IrIn<sub>6</sub> in No. 123; r²SCAN+SOC; V/N: 24.1 Å³/atom
ordered Cd<sub>0.25</sub>Zn<sub>0.75</sub>O in No. 25; PBEsol; lowest optical phonon frequency at Γ (imaginary shown as negative): 64.91 cm-1; directionally averaged lattice thermal conductivity κ<sub>L</sub> at 300 K: 14.75 W/mK; isotopically pure lattice thermal conductivity κ<sub>pure</sub> at 300 K, averaged over x, y and z: 15.63 W/mK
MnRuPtAl in No. 216; r²SCAN+SOC; average DOS within approximately ±0.2 eV of the Fermi level: 0.526 states/eV per atom; largest single-site spin moment (m<sub>max</sub>): 3.696 Bohr magnetons; largest single-atom μ<sub>orb</sub> (magnitude): 0.038 Bohr magnetons
SrRh<sub>2</sub>GeP in No. 107; optB88-vdW (remark: doubtful: it relaxed to a cell whose proportions differ from the given one's by over 8%); V/N: 19.1 Å³/atom
LaBi<sub>2</sub>O<sub>4</sub>I in No. 123; r2SCAN; lattice constant a: 4.011 angstrom; c-axis length: 9.775 angstrom; theoretical density: 7.895 g cm⁻³; ⟨d<sub>NN</sub>⟩: 2.471 angstrom; vs measured: a = 4.001, c = 9.656 Å (diffraction)
ordered In<sub>2</sub>S<sub>0.5</sub>Se<sub>0.5</sub>Te<sub>2</sub> in No. 6; rVV10; V/N: 30.2 Å³/atom
Ga<sub>4</sub>BAs<sub>5</sub> in No. 119; DD-r²SCANH; theoretical band gap: 1.18 eV
stannous oxide (SnO) in No. 186; vdW-DF2; V/N: 22.5 Å³/atom; vs measured: SnO (P4/nmm): volume = 17.48 Å³/atom (diffraction)
PdIn in No. 166; MS-B86bl; theoretical band gap: 0.00 eV; vs measured: PdIn (B2, Pm-3m): band gap = 0 eV (a metal, no gap)
Ga2Se3 in I41md; HSE06; theoretical band gap: 2.78 eV; vs measured: Ga2Se3 (Cc): band gap = 2.28 eV (optical absorption edge)
KLi<sub>2</sub>F<sub>3</sub> in No. 139; LDA; hole eff. mass (directional harmonic avg.): 2.014 m₀
ordered Hf<sub>0.75</sub>Zr<sub>0.25</sub>C in No. 221; r²SCAN+rVV10 (remark: doubtful: it includes the strain energy of another functional's geometry); E<sub>mix</sub> (ref. ZrC and HfC, both Fm-3m): 4.511 meV/atom
Li<sub>2</sub>CdI<sub>4</sub> in No. 111; LDA; lowest optical phonon frequency at Γ (imaginary shown as negative): 38.00 cm-1; one-third of the trace of the high-frequency dielectric tensor: 4.178; n<sub>avg</sub> (long-wavelength limit, mean over directions): 2.044; n<sub>e</sub> − n<sub>o</sub>: -0.018
OsAs<sub>4</sub> in No. 20; PBEsol; hole eff. mass (directional harmonic avg.): 0.424 m₀; Hill-averaged shear modulus G<sub>H</sub>: 78.04 GPa; Young's modulus E in the Hill approximation: 195.3 GPa; Poisson's ratio (Voigt–Reuss–Hill average): 0.251; speed of sound (longitudinal, polycrystalline): 5.223 km s⁻¹
AsAt<sub>3</sub> in No. 148, P = 6 GPa; LDA; lowest optical phonon frequency at Γ (imaginary shown as negative): 42.52 cm-1
RbNaCdSnCl<sub>6</sub> in No. 146; r²SCAN+rVV10; formation energy from the elements: -1.65 eV per atom
half-Heusler LuNiSb in No. 216; PBEsol; formation energy from the elements: -0.90 eV per atom
ordered Mg<sub>0.5</sub>Hg<sub>0.5</sub>S in No. 166, ε<sub>biax</sub> = +0.5% in the (0001) plane; r2SCAN; lowest optical phonon frequency at Γ (imaginary shown as negative): 83.83 cm-1; one-third of the trace of the high-frequency dielectric tensor: 5.321; n<sub>avg</sub> (long-wavelength limit, mean over directions): 2.307; n<sub>e</sub> − n<sub>o</sub>: 0.812
WAlSe<sub>2</sub>S<sub>2</sub> in No. 65; SevenNet-l3i5 (machine-learned potential); V/N: 21.0 Å³/atom
TlScF<sub>6</sub> in No. 148, P = 10 GPa; AM05; theoretical E<sub>g</sub> (direct): 4.238 eV
Nb<sub>4</sub>Rh in No. 166; vdW-DF-C09 (remark: doubtful: it includes the strain energy of another functional's geometry); formation energy from the elements: -0.16 eV per atom
Ti2CAs in P63/mmc; TPSS; average DOS within approximately ±0.2 eV of the Fermi level: 0.604 states/eV per atom
ordered In<sub>0.25</sub>Ga<sub>0.5</sub>Al<sub>0.25</sub>As in No. 25, at the lattice parameters of InGa<sub>2</sub>AlP<sub>4</sub>; GW (G₀W₀@PBEsol); theoretical E<sub>g</sub> (direct): 1.769 eV
AgMn<sub>2</sub>TlTe<sub>4</sub> in No. 121; SevenNet-l3i5 (machine-learned potential); lowest optical phonon frequency at Γ (imaginary shown as negative): 36.85 cm-1